{"formula": "Mg2CdZnTe4", "sg": "I-42m", "xc": "DFT-HSE06", "remark": "without LO-TO splitting", "highest zone-center phonon [cm-1]": 263}
{"formula": "TiMnNiAl", "sg": "F-43m", "xc": "DFT-r2SCAN", "remark": "without LO-TO splitting", "highest zone-center phonon [cm-1]": 349}
{"formula": "ordered ZnS₀.₅Te₀.₅", "sg": "R3m", "case": "applied [0001]–[1-100] shear of +3.6%", "xc": "PET-OMat-S (machine-learned potential)", "remark": "without LO-TO splitting", "highest zone-center phonon [cm-1]": 307}
{"formula": "Hf₂CSn MAX phase", "case": "applied [1-100]–[0001] shear of +6.75%", "xc": "DFT-PBEsol", "remark": "without LO-TO splitting", "highest zone-center phonon [cm-1]": 624}
{"formula": "Mn₃Pt₂", "sg": "P4/mmm", "xc": "DFT-PBEsol", "remark": "not the ground state; doubtful; without LO-TO splitting", "highest zone-center phonon [cm-1]": 263}
{"formula": "In3AlP2As2", "sg": "Amm2", "xc": "DFT-PBEsol", "remark": "without LO-TO splitting", "highest zone-center phonon [cm-1]": 365}
{"formula": "CdIn₂Te₄", "sg": "I4/m", "measured": "CdIn2Te4 (I-42m): highest zone-centre phonon = 169 cm⁻¹ (infrared reflectivity)", "xc": "DFT-HSE06", "remark": "without LO-TO splitting", "highest zone-center phonon [cm-1]": 189}
{"formula": "CuAu-ordered Ga₀.₅Al₀.₅N", "case": "applied [100]–[001] shear of +2.25%", "xc": "DFT-PBEsol", "remark": "without LO-TO splitting", "highest zone-center phonon [cm-1]": 690}
{"formula": "SiGe", "sg": "Imm2", "case": "-1.6% biaxial strain in the (001) plane", "measured": "Si0.5Ge0.5 (diamond-type random alloy, Fd-3m): highest zone-centre phonon = 490 cm⁻¹ (film, 300 K, Raman scattering)", "xc": "Tersoff (force field)", "remark": "without LO-TO splitting", "highest zone-center phonon [cm-1]": 523}
{"formula": "ordered Cd₀.₅Zn₀.₅Rh", "sg": "Fm-3m", "xc": "DFT-HSE06", "remark": "without LO-TO splitting", "highest zone-center phonon [cm-1]": 212}
{"formula": "Ca₄La₄IrRu", "sg": "I4/mmm", "xc": "DFT-HSE06", "remark": "without LO-TO splitting", "highest zone-center phonon [cm-1]": 210}
{"formula": "ordered Ge₀.₅Si₀.₅C", "sg": "P-6m2", "case": "uniaxial strain ∥ [11-20]: +1%", "xc": "r²SCAN+D3(BJ)", "remark": "without LO-TO splitting", "highest zone-center phonon [cm-1]": 928}
{"formula": "ZrNiCuAl", "sg": "F-43m", "xc": "DFT-PBEsol", "remark": "without LO-TO splitting", "highest zone-center phonon [cm-1]": 278}
{"formula": "Sc₄Au₆CuPd", "sg": "I4mm", "xc": "SevenNet-0 (machine-learned potential)", "remark": "without LO-TO splitting", "highest zone-center phonon [cm-1]": 193}
{"formula": "MnAu₅", "sg": "Cmmm", "xc": "DFT-r2SCAN", "remark": "without LO-TO splitting", "highest zone-center phonon [cm-1]": 165}
{"formula": "Ti₂WMoC₄", "sg": "P2/m", "xc": "PET-MAD-S 1.6 (machine-learned potential)", "remark": "without LO-TO splitting", "highest zone-center phonon [cm-1]": 679}